[TPSS] YAlO3 (space group R-3c): theoretical minimum direct band gap = 5.175 eV
[DFT (PBE)] manganese diboride (space group P6/mmm), -3.6% biaxial strain in the (11-20) plane, other dimensions held (remark: not the ground state): density of states N(E) averaged over approximately EF ± 0.2 eV = 0.296 states/eV per atom, avg. Fermi velocity vF = 5.227 10⁵ m/s, spin polarisation of the electronic states near the Fermi level = -1.50 %, largest on-site spin moment = 1.553 Bohr magnetons, strain energy = 41.25 meV per atom, average of the two in-plane principal stresses (tension taken as positive) = -26.93 GPa; vs experimental value: unstrained MnB2 (P6/mmm): ordered moment = 2.6 μB (for Mn, 77 K)
[DFT (r2SCAN)] PbZnS2 (space group P-4m2), on the lattice of CdZnS2: average distance from each atom to its closest neighbor = 2.349 angstrom, Pb-site bond length averaged over the 4 nearest neighbours = 2.675 angstrom
[DFT-LDA] MgZnO2 (space group P3m1), -1% biaxial strain in the (0001) plane: theoretical minimum direct band gap = 1.651 eV; vs experimental value: MgZnO2 (alloy, P63mc): band gap = 4.5 eV (film)
[DFT (PBEsol)] AuCuSn2 (space group P-3m1): cell length a = 4.232 angstrom, unit-cell parameter c = 5.238 angstrom, mass density = 10.18 g/cm3, average distance from each atom to its closest neighbor = 2.670 angstrom; vs experimental value: a = 4.26, c = 5.269 Å (single crystal, X-ray diffraction)
[DFT (PBE)] TaRuS4 (space group P21/c), at 5 GPa: density of states N(E) averaged over approximately EF ± 0.4 eV = 0.475 states/eV per atom
[MACE-MPA-0 (machine-learned potential)] TaNbO4 (space group Pmmm) (remark: without LO-TO splitting): maximum zone-center phonon frequency (no LO-TO splitting) = 624 cm⁻¹
[PBE+D3(BJ)] CaCdBr4 (space group P2/m): theoretical minimum direct band gap = 3.025 eV
[HSE03] low quartz (silica), -0.75% biaxial strain in the (11-20) plane: theoretical minimum direct band gap = 7.774 eV; vs experimental value: unstrained SiO2 (P42/mnm): optical gap = 8.75 eV (single crystal, 290 K, optical absorption threshold)
[DFT (r2SCAN)] fcc silver: mean atomic volume = 17.4 Å^3/atom; vs experimental value: volume = 17.05 Å³/atom (293 K, diffraction)
[DFT (r2SCAN)] Ag2In2PF (space group P4mm), at 10 GPa: mean atomic volume = 17.3 Å^3/atom
[DFT (PBEsol)] Al2TaNbO8 (space group Cm), +3.6% biaxial strain in the (001) plane (remark: doubtful): directionally averaged hole effective mass (harmonic mean) = 3.276 m_e
[DFT (PBEsol)] H2CdGeO4 (space group Pm): minimum first-shell distance around H = 1.059 angstrom, longest center-to-vertex distance in the H coordination polyhedron = 1.105 angstrom
[r2SCAN+SOC] Ta2WMoC4 (space group Amm2) (remark: doubtful: it includes the strain energy of another functional's geometry): E_form = -0.25 eV per atom
[DFT (PBEsol)] CrB-type HfAl, at 20 GPa: density of states N(E) averaged over approximately EF ± 0.2 eV = 0.550 states/eV per atom, avg. Fermi velocity vF = 4.707 10⁵ m/s
[DFT (PBEsol)] SnPtTe4, two-dimensional structure: vacuum work function = 4.73 eV